Simulation summary

When InBi (P4/nmm) is measured, the volume is 29.88 Å³/atom (diffraction). We ran PET-OMat-S (machine-learned potential) on InBi [#136] and found that its V/N is 42.7 A^3/atom. When a neutral Fe antisite on the Ga site (Fe_Ga) in MnRuFeGa [#160] (32 atoms per supercell) is calculated with DFT-PBEsol (remark: doubtful), the average outward breathing displacement of the defect's nearest neighbours is -0.026 Å and the maximum host-atom displacement Δr_max is 0.059 Å. When ZnCd7SeTe7 [Pmm2] is calculated with WC (remark: doubtful: it includes the strain energy of another functional's geometry), the formation energy per atom is -0.38 eV/atom. We ran r2SCAN+D3(BJ)-ATM on As at the S position (As_S) in MgCd₂HgS₄ [#121] (site fraction 1/16) (remark: doubtful) and found that its computed widest band gap in the vicinity of the Fermi level is 1.127 eV. We ran WC on the (001) Cu₂ZrS₃ surface [#12] (d_slab = 12.8 Å) (remark: doubtful: it includes the strain energy of another functional's geometry) and found that its surface energy γ is 0.51 J m⁻². We ran DFT-PBEsol on Ir at the Pt position (Ir_Pt) (site 2 of 3) in Pt₃Si [#12] (site fraction 1/24) and found that its near-Fermi-level density of states (DOS, window half-width ≈ 0.4 eV) is 0.376 states/eV per atom. When the (001) Ba₂In₂O₅ surface [#12] (d_slab = 5.9 Å) is calculated with SCAN+rVV10, the VBM depth below vacuum is 5.18 eV. We ran DFT-r2SCAN on Ba₂Nb₂O₇ [#12] and found that its computed Eg is 4.81 eV.